DFT results

| Crystal | Space group | System | Method | Remark | Result | experiment |
|---|---|---|---|---|---|---|
| tetragonal Cu2SrBaS2F2 | P4mm, no. 99 | - | vdW-DF2 | - | volume 19.7 Å³ per atom | - |
| cubic CdPd3 | Pm-3m, no. 221 | - | DFT (LDA) | - | volume 15.0 Å³ per atom | - |
| rhombohedral LaF2I | R-3m, no. 166 | -3% equibiaxial strain in (0001) | HSE06+D3 | - | volume 21.4 Å³ per atom | - |
| rhombohedral perovskite AlBiO3 | - | -1% equibiaxial strain in (10-10) | DFT-PBEsol | - | volume 10.8 Å³ per atom | - |
| tetragonal Sn2Co | I4/mcm, no. 140 | - | SevenNet-0 (machine-learned potential) | - | volume 18.6 Å³ per atom | volume = 18.42 Å³/atom (diffraction) |
| GaAl4P2As3 | R3m | - | DFT-r2SCAN | - | hole mass (harmonic mean over directions) 0.267 m_e | - |
| ReCo3 | P63/mmc | on the lattice of ReIr3 | optB88-vdW | - | spin polarisation near the Fermi level -0.95 %; largest spin moment on one atom 0.759 μB | - |
| Ti2Co2Cu2InAl | P-4m2 | - | DFT-r2SCAN | - | volume 13.5 Å³ per atom | - |
| monoclinic Ru3CoW | Cm, no. 8 | [001] axis strained uniaxially by -0.5% | DFT-r2SCAN | - | lattice constant a 8.393 Å; lattice constant b 3.774 Å; lattice constant c 5.929 Å; density 13.54 g/cm³; mean distance to the nearest neighbour 2.594 Å; shortest distance from W to its first shell of neighbours 2.591 Å | - |
| monoclinic Mo2TiHfN2 | Pm, no. 6 | - | MACE-MPA-0 (machine-learned potential) | - | formation energy -0.85 eV per atom | - |
| tetragonal Al2SSe2 | I41md, no. 109 | under an applied pressure of 2 GPa | DFT-HSE06 | - | calculated smallest direct gap 3.424 eV; hole mass (harmonic mean over directions) 0.471 m_e | - |
| cubic BiTiPbNaO6 | F-43m, no. 216 | - | DFT-PBEsol | - | volume 13.0 Å³ per atom | - |
| cubic NiCe | Pm-3m, no. 221 | - | optB86b-vdW | - | density of states within about 0.2 eV of the Fermi level 2.810 states/eV per atom; mean Fermi velocity 1.697 10⁵ m/s; energy relative to the Cmcm structure 78.09 meV/atom | - |
| tetragonal Zn6CuMn | P4/mmm, no. 123 | +1% equibiaxial strain in (001) | DFT-PBEsol | - | volume 13.3 Å³ per atom | - |
| triclinic AuRb2I3Br2 | P-1, no. 2 | - | DFT-r2SCAN | - | calculated band gap 0.46 eV | - |
| trigonal TaTiSTe3 | P3m1, no. 156 | in the ZrTaSTe3 lattice | HSE06+D3(BJ) | - | calculated band gap 0.00 eV | - |
| Sn3Ge3STe5 | Cm | - | DFT-r2SCAN | doubtful | mean electron effective mass 0.29 electron masses | - |
| PbZn3Se4 | R3m | - | DFT-HSE06 | - | calculated band gap 1.32 eV | - |
| rhombohedral MoAl6O12 | R-3, no. 148 | - | DFT-r2SCAN | - | bulk modulus 239 GPa | - |
| orthorhombic Ni2CoAg | Imm2, no. 44 | - | PET-OMat-S (machine-learned potential) | - | lowest optical phonon at the zone centre (negative if imaginary) 91.82 cm⁻¹ | - |
| tetragonal Ag5SbO4Te | P4/nmm, no. 129 | - | SevenNet-l3i5 (machine-learned potential) | - | formation energy -0.45 eV per atom | - |
| bcc Pd | - | - | DFT (LDA) | - | volume 14.3 Å³ per atom | Pd (Fm-3m): volume = 14.71 Å³/atom (diffraction) |
| rhombohedral Hg5Cd2S7 | R3m, no. 160 | - | PET-OMat-S (machine-learned potential) | - | bulk modulus 50 GPa | - |
| monoclinic ZnHg3Cd2Te6 | Cm, no. 8 | under an applied pressure of 4 GPa | DFT-HSE06 | - | calculated band gap 0.91 eV | - |
| tetragonal Al4In2YGd | P4/mmm, no. 123 | - | HSE12s | - | elastic constant C13 34.83 GPa; elastic constant C33 143.4 GPa; elastic constant C44 52.92 GPa; largest spin moment on one atom 7.172 μB; Poisson's ratio (Hill average) 0.197; longitudinal speed of sound in a polycrystal 4.967 km/s | - |
| tetragonal InCuTe2 | I-42d, no. 122 | +1% equibiaxial strain in (001) | DFT-r2SCAN | - | calculated band gap 0.39 eV | unstrained InCuTe2 (I-42d): band gap = 0.96 eV |
| trigonal PtNbSTe3 | P3m1, no. 156 | - | r²SCAN+SOC | - | calculated band gap 0.00 eV | - |
| VSe | P63/mmc | -2% biaxial strain in the (0001) plane | PET-OMat-S (machine-learned potential) | not the ground state | energy relative to the unstrained cell 9.969 meV/atom; mean in-plane stress, positive in tension -4.262 GPa | - |
| trigonal PdSnTe3Se | P3m1, no. 156 | +1.5% equibiaxial strain in (0001) | DFT-PBEsol | - | volume 25.7 Å³ per atom | - |
| tetragonal BiNi3 | I4/mmm, no. 139 | - | DFT-r2SCAN | - | formation energy 0.24 eV per atom | - |
| tetragonal ZnRu3Hf4 | P4/mmm, no. 123 | in the Hf4Fe3Zn lattice | r²SCAN+rVV10 | - | density of states within about 0.2 eV of the Fermi level 0.212 states/eV per atom | - |
| orthorhombic SnZnAsP | I212121, no. 24 | - | PBEsol+U | - | volume 23.4 Å³ per atom | - |